Ca₂SnGe₂ (space group No. 127) | r2SCAN | length of lattice vector a 7.418 Å | unit-cell edge length c 4.448 Å [measured: a = 7.486, c = 4.456 Å (diffraction structure refinement)]
polar orthorhombic (Pca21) HfO2 with Sb on 18.8% of the cation sites and compensating vacancies on 4.69% of the O sites, stress-free, one quasi-random Hf26Sb6O61 cell | HSE06 (remark: not checked against measurements) | unit-cell dimension a 5.341 Å | unit-cell parameter b 5.086 Å | unit-cell edge c 5.129 Å
wurtzite Al₀.₆₇Sc₀.₃₃N co-doped with Mg (8.33% of cation sites) and Si (8.33% of cation sites), stress-free, one quasi-random Al24Sc16Si4Mg4N48 cell | r2SCAN+rVV10 (remark: not checked against measurements) | unit-cell dimension a 3.270 Å | unit-cell edge c 4.997 Å
wurtzite-structure ZnO with 16.7% of its cation sites occupied by Cd, stress-free, one quasi-random Zn40Cd8O48 cell | r2SCAN+rVV10 (remark: not checked against measurements) | unit-cell dimension a 3.288 Å | unit-cell edge c 5.269 Å
h-BN-like GaN with 50% Sc substitution on the cation sublattice, layers constrained to be planar, clamped to the wurtzite phase's (0001) plane at +3% biaxial strain, one quasi-random Ga24Sc24N48 cell | LDA (remark: not checked against measurements) | unit-cell dimension a 3.459 Å | unit-cell edge c 4.480 Å
D023 Al₃Zr, D023 structure | r2SCAN | length of lattice vector a 4.0016 Å | unit-cell edge length c 17.2244 Å [measured: a = 3.998, c = 17.28 Å (diffraction)]
layered hexagonal (held flat) ZnO with Ca on 50% of the cation sites, stress-free, one quasi-random Zn24Ca24O48 cell | LDA (remark: not checked against measurements) | unit-cell dimension a 3.627 Å | unit-cell edge c 4.584 Å
orthorhombic Pca2_1 ZrO₂ with Al and Sc on 6.25% and 6.25% of the cation sites and compensating V_O on 3.12% of the O sites, stress-free, one quasi-random Zr28Al2Sc2O62 cell | HSE06 (remark: not checked against measurements; the polar phase is strongly distorted; a more distorted form of the stress-free polar phase is lower) | unit-cell dimension a 5.247 Å | unit-cell parameter b 5.050 Å | unit-cell edge c 5.080 Å
polar orthorhombic (Pca21) ZrO2, (011) film at -2% biaxial strain | r2SCAN (remark: not checked against measurements) | unit-cell dimension a 5.180 Å | unit-cell parameter b 5.077 Å | unit-cell edge c 5.087 Å
Hf₀.₅Zr₀.₅O₂ (polar orthorhombic Pca2₁) doped with Ga on 6.25% of the cation sublattice and charge-balanced by vacancies on 1.56% of O sites, (111) film at +2% biaxial strain, one quasi-random Hf15Zr15Ga2O63 cell | LDA (remark: not checked against measurements) | unit-cell dimension a 5.234 Å | unit-cell parameter b 5.016 Å | unit-cell edge c 5.037 Å
AlN (wurtzite), Ge content 12.5% of cation sites, compensating cation vacancies 4.17% of cation sites, stress-free, one quasi-random Al40Ge6N48 cell | PBEsol (remark: not checked against measurements) | unit-cell dimension a 3.122 Å | unit-cell edge c 4.999 Å
cubic (zinc blende) Al₀.₆₇Sc₀.₃₃N with 4.17% cation substitution by Ti and 4.17% anion substitution by C, stress-free, one quasi-random Al30Sc16Ti2C2N46 cell | PBEsol (remark: not checked against measurements) | unit-cell dimension a 4.548 Å